formula & space group & system & theory & remark & result & measured \\
\hline
bütschliite CaK$_2$C$_2$O$_6$ & - & +3% uniaxial strain along [1-100] & DFT (PBEsol) & - & mean atomic volume 13.8 Å^3/atom & unstrained CaK2C2O6 (R-3m): volume = 13.83 Å³/atom (diffraction) \\
MgTe & F-43m & - & DFT (PBE) & - & Poisson's ratio (Hill) 0.336; longitudinal acoustic velocity (polycrystalline average) 3.722 km/s; polycrystalline shear wave velocity 1.848 km/s; Θ$_D$ (elastic) 189.8 K & - \\
AlIn$_6$N$_3$Sb$_4$ & Cm & at 0.5 GPa & HSE06 hybrid DFT & - & calculated band-gap energy 0.00 eV & - \\
Al$_3$GaO$_6$ & R$\bar{3}$ & -2% biaxial strain in the (0001) plane & DFT (PBEsol) & - & out-of-plane strain normal to (0001) 1.014 % & - \\
ZrS$_2$ & P$\bar{3}$m1 & - & PBE+D3(BJ) & - & lowest zone-centre optic mode frequency (negative when imaginary) 157.8 1/cm & - \\
MgZnO2 & Cm & +0.75% uniaxial strain along [100] & DFT (PBE) & - & length of lattice vector a 11.96 angstrom; cell parameter along the b axis 3.296 angstrom; c-axis length 5.676 angstrom; D$_{calc}$ 4.106 g cm⁻³; average nearest-neighbour interatomic distance 1.990 angstrom; shortest O–neighbor distance in the first coordination shell 1.982 angstrom & - \\
Hg$_3$Cd$_5$Te$_8$ & Pm & Pm order with 54% unlike pairs & r2SCAN meta-GGA & - & D$_{calc}$ 6.402 g cm⁻³; average nearest-neighbour interatomic distance 2.840 angstrom; length of lattice vector a 8.019 angstrom; cell parameter along the b axis 4.644 angstrom; c-axis length 15.21 angstrom; β (conventional cell) 90.00 degrees & - \\
InBiAu$_2$O$_4$ & P$\bar{3}$m1 & - & DFT (PBEsol) & doubtful: the gap is so narrow that the bands may be inverted & hole conductivity effective mass (directional harmonic mean) 1.524 m_e & - \\
NbBiPb$_2$O$_6$ & P4/mmm & - & MACE-MPA-0 (machine-learned potential) & - & mean atomic volume 15.7 Å^3/atom & - \\
ZnCdS$_2$ & P3m1 & +3% uniaxial strain along [11-20], other dimensions held & DFT (PBEsol) & - & conduction-band effective mass 0.13 m_e & - \\
Ga$_3$InS$_4$ & P3m1 & -1% biaxial strain in the (0001) plane & HSE06@PBE & - & calculated minimum direct energy gap 2.454 eV & - \\
α-V2O5 & Pmmn & - & PBE+D3(BJ) & - & length of lattice vector a 3.551 angstrom; cell parameter along the b axis 11.64 angstrom; D$_{calc}$ 3.355 g cm⁻³; average nearest-neighbour interatomic distance 1.702 angstrom; shortest O–neighbor distance in the first coordination shell 1.594 angstrom; maximum first-shell O–neighbour separation r$_{max}$ 2.051 angstrom & a = 3.545, b = 11.498, c = 4.345 Å (diffraction, on the paper's own axes), density = 3.357 g/cm³ (rhombic, 291 K) \\
BiPb & R$\bar{3}$m & - & DFT (PBE) & - & E$_f$ 0.05 eV per atom & - \\
PbSnCa$_4$O$_8$ & P2/m & -2% biaxial strain in the (100) plane & r2SCAN meta-GGA & - & mean atomic volume 13.1 Å^3/atom & - \\
LaCu2 & P6/mmm & at 4.5 GPa & LDA+SOC & - & calculated band-gap energy 0.00 eV & - \\
RhAsF & P3m1 & at 2 GPa & vdW-DF-cx & - & mean atomic volume 15.4 Å^3/atom & - \\
Ga$_3$N$_2$Sb & P3m1 & +1.5% biaxial strain in the (0001) plane & MS2 & doubtful: the k-mesh, or the interpolation on it, may be too coarse & D(E) averaged from about 0.2 eV below to about 0.2 eV above E$_F$ 0.184 states/eV per atom & - \\
TaIrO4 & P21/c & - & DFT (PBEsol) & - & avg. NN distance at the Ir site (6 neighbors) 2.033 angstrom & - \\
CuCoSi$_2$ & Pmc2$_1$ & +1% biaxial strain in the (001) plane & DFT (PBEsol) & - & length of lattice vector a 3.360 angstrom; cell parameter along the b axis 5.702 angstrom; c-axis length 5.132 angstrom; D$_{calc}$ 6.035 g cm⁻³; average nearest-neighbour interatomic distance 2.280 angstrom; shortest Si–neighbor distance in the first coordination shell 2.244 angstrom & - \\
In4Al2P3Sb3 & Cm & +3% biaxial strain in the (001) plane & HSE06 hybrid DFT & doubtful: the step to a band edge, which was taken from another method's bands, may not hold here & calculated band-gap energy 0.00 eV & - \\
L12 Ag$_3$Mg & - & - & DFT (PBEsol) & - & D$_{calc}$ 8.524 g cm⁻³; average nearest-neighbour interatomic distance 2.883 angstrom; length of lattice vector a 4.077 angstrom; avg. NN distance at the Ag site (12 neighbors) 2.883 angstrom & a = 4.109 Å (diffraction) \\
tetragonal Mn$_2$Sb & - & - & DFT (PBEsol) & not the ground state & net spin moment 1.62 μB per atom & saturation moment per atom = 0.624 μB \\
NbTi$_2$LaO$_7$ & Cmcm & - & optB88-vdW & - & D(E) averaged from about 0.4 eV below to about 0.4 eV above E$_F$ 0.528 states/eV per atom; near-E$_F$ spin polarization 57.13 %; largest local spin magnetic moment μ$_{spin}$ 0.554 μB & - \\
rutile NiF$_2$ & P4$_2$/mnm & - & HSE06 hybrid DFT & - & net spin moment 0.00 μB per atom & - \\
AlGa$_2$N$_3$ & Cm & +0.75% biaxial strain in the (001) plane & MACE-MPA-0 (machine-learned potential) & - & total energy per atom referenced to zero strain 1.272 meV per atom; ⟨σ$_∥$⟩ (tension positive) 2.375 GPa & - \\
cubic perovskite PbSnO3 & Pm-3m & at 5 GPa & GW (G₀W₀@LDA) & - & calculated minimum direct energy gap 4.679 eV & PbSnO3 (Fd-3m) at ambient pressure: band gap = 2.8 eV (powder, UV-vis diffuse reflectance) \\
TaTi3Si4 & Pmmm & at 3 GPa & DFT (PBEsol) & - & mean atomic volume 14.3 Å^3/atom & - \\
VNbO4 & I-4m2 & - & DFT (PBE) & - & D(E) averaged from about 0.2 eV below to about 0.2 eV above E$_F$ 0.551 states/eV per atom; near-E$_F$ spin polarization 89.75 %; largest local spin magnetic moment μ$_{spin}$ 1.667 μB & - \\
NiCoRuGe$_6$ & P3m1 & - & r2SCAN meta-GGA & doubtful: it includes the strain energy of another functional's geometry & E$_f$ -0.06 eV per atom & - \\
NiFeB & Fmmm & -2% biaxial strain in the (010) plane & DFT (PBE) & - & net spin moment 0.61 μB per atom & - \\
rock-salt EuO & - & +1% uniaxial strain along [111] & LAK & doubtful & D(E) averaged from about 0.2 eV below to about 0.2 eV above E$_F$ 0.415 states/eV per atom; near-E$_F$ spin polarization 90.44 % & - \\
Sn$_2$PI & Pmc2$_1$ & -1.5% biaxial strain in the (100) plane & r²SCAN+rVV10 & - & density of states at the Fermi level 0.203 states/eV per atom & - \\